First-principles data

According to MN12-SX, ZnWN2 (space group P63/mmc) (-2.25% biaxial strain in the (10-10) plane, other dimensions held) has a calculated Eg of 1.18 eV.
At the r2SCAN level, rhombohedral Y₂LuAlO₆ (space group R-3, #148) (-2% biaxial strain in the (10-10) plane) shows a calculated Eg of 4.61 eV.
According to PBEsol, Zr2TiCo6Ge3 (space group Immm) has a calculated Eg of 0.00 eV.
At the HSE06 level, ZrSi5N8 (space group R-3m) shows a calculated Eg of 2.93 eV.
According to HISS, Hf4TaW3Si4 (space group I-42m) (-1.5% biaxial strain in the (001) plane) has a calculated Eg of 0.00 eV.
At the r2SCAN+SOC level, tetragonal IrPt (space group P4/mmm, #123) shows a calculated Eg of 0.00 eV.
At the rVV10 level, rhombohedral germanium diselenide (space group R-3m, #166) (on the lattice of PtSe2) shows a calculated Eg of 0.00 eV. In experiments on unstrained GeSe2 (amorphous), the optical gap is 2.24 eV (298 K, approximate).
At the optB88-vdW level, monoclinic Hf₃Se₄Te₂ (space group C2/m, #12) (-4.5% biaxial strain in the (100) plane) shows a calculated Eg of 0.00 eV.
According to DD-RSH-CAM, CaSn2Se3 (space group P-3m1) has a calculated Eg of 0.64 eV.
At the optPBE-vdW level, CaInAlCl4F2 (space group C2) shows a calculated Eg of 4.34 eV.
At the LDA level, triclinic Sc₃CuO₆ (space group P-1, #2) shows a calculated Eg of 0.72 eV.
At the TASK level, monoclinic Li₂YRhO₄ (space group P2/m, #10) (on the lattice of Li2ScRhO4) shows a calculated Eg of 2.03 eV.
According to TASK, CsScS2O8 (space group P-3m1) (on the lattice of RbScS2O8) has a calculated Eg of 5.58 eV.
At the HSEsol level, tetragonal LaHf₂Ga₂ (space group I4/mmm, #139) shows a calculated Eg of 0.00 eV.
According to TASK, cubic Be₃HgS₄ (space group P-43m, #215) has a calculated Eg of 3.16 eV.
According to LDA, tetragonal BaCuAl₆ (space group P4/mmm, #123) has a calculated Eg of 0.00 eV.
According to HSE12s, MgAg2Cu (space group I4/mmm) has a calculated Eg of 0.00 eV.
According to r2SCAN+rVV10, orthorhombic Cd₄MgSe₄Te (space group Imm2, #44) has a calculated Eg of 1.17 eV.
At the HSE06 level, rhombohedral K₃Ag₃AsP (space group R3m, #160) shows a calculated Eg of 1.80 eV.
At the GFN1-xTB (tight binding) level, orthorhombic WGe₅C₆ (space group C222, #21) shows a calculated Eg of 0.00 eV.
At the HSE06 level, Hf2SnSb3 (space group P-4m2) shows a calculated Eg of 0.00 eV.
At the WC level, La3O2S (space group P-3m1) (on the lattice of La3N2S) shows a calculated Eg of 0.00 eV.
At the optB88-vdW level, orthorhombic Sn₃GeSi₂ (space group Imm2, #44) shows a calculated Eg of 0.00 eV.
According to HSE06, trigonal SnHgS₂ (space group P-3m1, #164) has a calculated Eg of 0.48 eV.
At the DD-RSH-CAM level, orthorhombic MgYNO (space group Pmc2₁, #26) shows a calculated Eg of 3.21 eV.
According to mBEEF, trigonal RbKPtC₂ (space group P3m1, #156) has a calculated Eg of 1.18 eV.
At the OFR2 level, tetragonal hafnium silicate (space group I4₁/amd, #141) (+3% biaxial strain in the (001) plane, other dimensions held) shows a calculated Eg of 5.16 eV. In experiments on unstrained HfSiO4 (amorphous), the band gap is 6.0 eV.
At the LDA level, NbRu2Al (space group Fm-3m) (-0.8% uniaxial strain along [001]) shows a calculated Eg of 0.00 eV.
At the evGW0@PBEsol level, orthorhombic BaSeI (space group Immm, #71) shows a calculated Eg of 3.93 eV.
According to vdW-DF3-opt2, cubic Hf₂CuGa (space group Fm-3m, #225) has a calculated Eg of 0.00 eV.
According to DD-RSH-CAM, rhombohedral Al₆WO₁₂ (space group R-3, #148) has a calculated Eg of 5.96 eV.
According to HISS, cubic trimanganese silicide (space group Pm-3n, #223) (on the lattice of Mo3Si) has a calculated Eg of 0.00 eV. Experimentally, unstrained Mn3Si (Fm-3m) has a band gap of 0 eV (a metal, no gap).